First-principles data

triclinic germanium dioxide (space group P1) | DFT (PBE) | volume: 25 Å³/atom; vs expt.: GeO2 (P42/mnm): volume 9.22 Å³/atom (diffraction)
tetragonal Mn2 Os1 Pt1 (space group I4/mmm) | DFT (PBE) | volume: 14 Å³/atom
orthorhombic Co1 P1 Ta1 (space group Pnma) | DFT (LDA) | volume: 12 Å³/atom
NaSrVO4 (space group P21/c) | DFT (r2SCAN) | volume: 14 Å³/atom